When Ba2YCu4O8 (space group Cmmm) is calculated with HSE12s, the density of states within about 0.4 eV of the Fermi level is 0.160 states/eV per atom.
We ran MACE-MPA-0 (machine-learned potential) on Ni9HfTi8 (space group P31m) and found that its volume is 14 Å³/atom.
When the Cd_{Mg} defect (next to 1 Mg, 3 Ru and 12 Zn) in Mg3RuZn8 (space group P3m1) (1 in 9) is calculated with r2SCAN+SOC, the density of states within about 0.4 eV of the Fermi level is 0.236 states/eV per atom.
We ran r2SCAN on the (001) surface plane of BaPdIn (space group C2/m) (22.8 Å film) and found that its density of states within about 0.2 eV of the Fermi level is 0.620 states/eV per atom.
We ran N12 on the V_{Na}^{×} defect in NaCaCoH6 (space group F-43m) (36-atom cell) and found that its theoretical widest gap near the Fermi level is 2.050 eV and its theoretical gap between filled and empty levels is 0.000 eV.
We ran PBEsol on USbAs (space group P4/nmm) and found that its volume is 23 Å³/atom. In the lab, it shows a volume of 24.32 Å³/atom (diffraction).
We ran PBEsol on a vanadium substitutional on lead in PbSe2 (space group I4/mcm) (6.25% V) (remark: doubtful: the moment doesn't fit the electron count, so bands are partly filled on this k-mesh) and found that its net spin moment of the cell is 2 μB and its largest spin moment on one atom is 1.710 μB.
When the (100) surface plane of YPtZnAl2 (space group I4mm) (12.2 Å film) is calculated with LDA, the theoretical band gap is 0.0 eV.